We ran DFT (r2SCAN) on Mg2CdY3Cu3 intermetallic (No. 38) (-0.75% biaxial strain parallel to (001)) and found that its V/N is 20.9 A^3/atom.
We ran DFT (r2SCAN) on Zn4S2SeTe (P3m1) (+2% uniaxial strain along [0001]) and found that its V/N is 22.8 A^3/atom.
We ran r²SCAN+D3(BJ) on C2H4Sb4 (P21/c) (+1% biaxial strain in the (010) plane) and found that its V/N is 18.1 A^3/atom.
When Zn4As (Pm-3m) is calculated with DFT-LDA, the V/N is 21.2 A^3/atom.
When cubic perovskite strontium metasilicate is calculated with rigid-ion Morse (force field), the V/N is 10.5 A^3/atom. Measurements on SrSiO3 (C2/c) find a volume of 14.92 Å³/atom (293 K, diffraction).
When ordered Sr2Zn0.5Cd0.5Si2OS6 (No. 81) is calculated with hybrid DFT (HSE06), the V/N is 23.1 A^3/atom.
We ran DFT (PBEsol) on La2AgAuSn4 intermetallic (No. 38) and found that its V/N is 24.9 A^3/atom.
When ordered In0.5Ga0.5P0.5Sb0.5 (No. 160) (-1.5% strain applied along the [11-20] axis) is calculated with DFT (PBEsol), the V/N is 26.8 A^3/atom.
When stannite copper zinc silicon sulfide (No. 121) (-0.8% biaxial strain parallel to (110)) is calculated with DFT (PBEsol), the V/N is 17.4 A^3/atom. In experiments on unstrained Cu2ZnSiS4 (Pmn21), the volume is 18.26 Å³/atom (296 K, diffraction).
When the lanthanum osmium mercury carbide LaOs2Hg2C (No. 123) is calculated with r²SCAN+SOC, the V/N is 18.2 A^3/atom.
When Ti2WHf3 (P4/mmm) is calculated with DFT (r2SCAN), the V/N is 19.5 A^3/atom.
When Rb2O (R-3m) is calculated with DFT (PBEsol), the V/N is 31.6 A^3/atom. Measurements on Rb2O (Fm-3m) find a volume of 25.52 Å³/atom (diffraction).
We ran MS-B86bl on PtCd4 intermetallic (No. 68) (remark: doubtful) and found that its V/N is 24.1 A^3/atom.
We ran TM on AuSb3O6 (P2/m) and found that its V/N is 14.8 A^3/atom.
We ran rVV10 on C6H18B3Cl6N3Si3 (R3c) and found that its V/N is 12.6 A^3/atom. As measured, it has a volume of 13.68 Å³/atom (diffraction).
When the tantalum vanadium niobium silicide TaV2Nb2Si10 (No. 139) (at p = 2.5 GPa) is calculated with DFT (PBEsol), the V/N is 13.5 A^3/atom.
When L12 Fe3Pt (Pm-3m) is calculated with MACE-MPA-0 (machine-learned potential), the V/N is 13.1 A^3/atom. In experiments on Fe3Pt (Pm-3m), the volume is 12.97 Å³/atom (diffraction).
When Pb3SnMgTe5 (R3m) (-3% uniaxial strain along [11-20]) is calculated with DFT (r2SCAN), the V/N is 32.9 A^3/atom.
We ran rev-vdW-DF2 on ordered CGe0.5Si0.5 (No. 160) (at p = 2 GPa) and found that its V/N is 11.9 A^3/atom.
When Ba3Zn2Ge2 (Immm) is calculated with DFT-LDA, the V/N is 28.1 A^3/atom.
We ran SevenNet-l3i5 (machine-learned potential) on Bi4SeTe5 (Imm2) and found that its V/N is 33.5 A^3/atom.
We ran hybrid DFT (HSE06) on the rubidium scandium gallium fluoride RbScGaF7 (No. 38) and found that its V/N is 13.7 A^3/atom.
When NaAuCl4 (C2/c) is calculated with MACE-MPA-0 (machine-learned potential), the V/N is 29.1 A^3/atom. Experimentally, NaAuCl4 (P21/c) has a volume of 26.29 Å³/atom (diffraction).
When TaFe4Hg intermetallic (No. 216) is calculated with DFT (PBEsol), the V/N is 12.9 A^3/atom.